| formula | symmetry | case | method | remark | result | experimental value |
|---|---|---|---|---|---|---|
| Sr2AuBiO6 | C2/m | - | r2SCAN+D3(BJ)-ATM | - | orientationally averaged electronic relative permittivity εr,∞ 4.952; isotropically averaged refractive index n(λ → ∞) 2.225 | - |
| rhombohedral Cs2H9Mg3Rb | R-3m | - | PBEsol | - | orientationally averaged electronic relative permittivity εr,∞ 3.746; isotropically averaged refractive index n(λ → ∞) 1.935; ne − no 0.020 | - |
| triclinic ordered InPSTe2.5Se0.5 | P1 | uniaxial strain ∥ [010]: -0.5% | PBEsol | doubtful | orientationally averaged electronic relative permittivity εr,∞ 12.22; isotropically averaged refractive index n(λ → ∞) 3.496 | - |
| theta-Al2O3 | - | - | BLYP | - | orientationally averaged electronic relative permittivity εr,∞ 3.044; isotropically averaged refractive index n(λ → ∞) 1.745 | Al2O3 (phase not stated): electronic permittivity 3.1 (square of refractive index), refractive index 1.76 (mean index) |
| orthorhombic As2GeZn | Pna21 | - | r2SCAN+D3(BJ) | doubtful | orientationally averaged electronic relative permittivity εr,∞ 12.43; isotropically averaged refractive index n(λ → ∞) 3.525 | As2GeZn (I-42d): refractive index 3.5 (experimental value quoted from a compilation) |
| orthorhombic CdMg2Se3 | Immm | - | PBEsol | doubtful | orientationally averaged electronic relative permittivity εr,∞ 8.233; isotropically averaged refractive index n(λ → ∞) 2.869 | - |
| orthorhombic ordered Mg0.5Hg0.25Zn0.25Te0.5Se0.5 | Pmm2 | - | r2SCAN+D3(BJ) | - | orientationally averaged electronic relative permittivity εr,∞ 6.571; isotropically averaged refractive index n(λ → ∞) 2.563 | - |
| MgCdZn4Se4STe | P1 | - | PBEsol | - | orientationally averaged electronic relative permittivity εr,∞ 6.894; isotropically averaged refractive index n(λ → ∞) 2.626 | - |